Computed values

compound  symmetry  case  theory  result  measured
CuGa5S8  P-42m  -  r²SCAN  Kurtz–Perry effective second-harmonic generation coefficient dKP 13.2 pm/V; largest nonlinear optical coefficient d with fundamental and second harmonic polarised in the same direction 18.0 pm/V; nonlinear optical Miller delta δM 0.097 pm/V  -
rhombohedral BaHgO2  R-3m  calculated at 300 K  r²SCAN  phonon frequency at which cumulative κ_lat reaches 50% of the total 31 cm^-1; phonon frequency at which cumulative κ_lat reaches 90% of the total 86 cm^-1  -
Se4Y2Zn spinel  -  -  r2SCAN+rVV10  calculated minimum direct band gap 0.62 eV  -
triclinic B6Ba3Ge2O16  P-1  -  r²SCAN  Fröhlich binding energy for holes 510 meV; Fröhlich binding energy for electrons 171 meV  -
hexagonal Ca2CuMg2P3  P63/mmc  -  r²SCAN  max. polar LO freq. 392 cm^-1  -
FeB-type HfSi  -  -  r²SCAN  volume per atom 16.9 A^3/atom  volume = 16.97 Å³/atom (diffraction)
orthorhombic O4PdY2  Pbca  calculated at 600 K  r²SCAN  grain-interior phonon thermal conductivity parallel to a at 100 nm grain size 4.1 W/(m·K); lattice thermal conductivity along the b axis within a single 100 nm grain 4.8 W/(m·K); lattice thermal conductivity κL of an individual 100 nm crystallite along the c axis 2.1 W/(m·K)  -
triple perovskite Ba3CoNb2O9  -  calculated at 300 K  r2SCAN+U  phonon frequency at which cumulative κ_lat reaches 50% of the total 62 cm^-1; phonon frequency at which cumulative κ_lat reaches 90% of the total 262 cm^-1  -